Computed values

* stannic oxide (I4/m): SevenNet-0 (machine-learned potential) volume per atom 15.7 Å³ per atom [measured: SnO2 (P42/mnm): volume 11.92 Å³/atom (diffraction)]
* α-lithia: r2SCAN calculated energy gap 5.70 eV [measured: band gap 8.0 eV]
* PtMoSe4 (P2/m): LDA (remark: doubtful: it includes the strain energy of another functional's geometry) heat of formation -0.27 eV/atom
* AlGaP$_2$ (Pmn2$_1$): GFN1-xTB (tight binding) volume per atom 21.9 Å³ per atom
* MgCuS$_2$ (C2/m): PET-OMAD-S (machine-learned potential) heat of formation -0.75 eV/atom
* Ruddlesden–Popper TiLaKO$_4$: SevenNet-0 (machine-learned potential) volume per atom 14.6 Å³ per atom [measured: volume 14.20 Å³/atom (298 K, diffraction)]
* Zn$_2$SrSb$_2$ (P-3m1): PBEsol volume per atom 26.2 Å³ per atom [measured: volume 27.06 Å³/atom (diffraction)]
* Ni$_2$FeTi$_2$Zr (P2$_1$/m), -1% biaxial strain parallel to (001): PBEsol N(E) within ~0.4 eV of E$_F$ 0.745 states/eV per atom, energy relative to the unstrained structure 2.438 meV atom⁻¹, average in-plane stress (σ$_{xx}$ + σ$_{yy}$)/2 (tensile > 0) -2.536 GPa
* Fe3Co2Ni (Cmmm), +1.5% biaxial strain in the (010) plane: PBE N(E) within ~0.2 eV of E$_F$ 0.991 states/eV per atom, spin polarization near E$_F$ -71.46 %, largest local magnetic moment (spin contribution) 2.771 μ_B, average in-plane stress (σ$_{xx}$ + σ$_{yy}$)/2 (tensile > 0) 4.179 GPa
* Al$_2$PSb (R3m), +1.6% (0001) biaxial strain, out-of-plane dimension fixed: PET-MAD-S 1.6 (machine-learned potential) softest optical mode frequency at q = 0 (negative if unstable) 77.15 cm-1
* Ba$_2$NI (R-3m): PBE hole effective mass (harmonic mean over directions) 1.701 m₀
* AgCsF$_3$ perovskite, +1.5% biaxial strain parallel to (001): PBE N(E) within ~0.2 eV of E$_F$ 0.214 states/eV per atom, energy relative to the unstrained structure 0.263 meV atom⁻¹, average in-plane stress (σ$_{xx}$ + σ$_{yy}$)/2 (tensile > 0) 0.392 GPa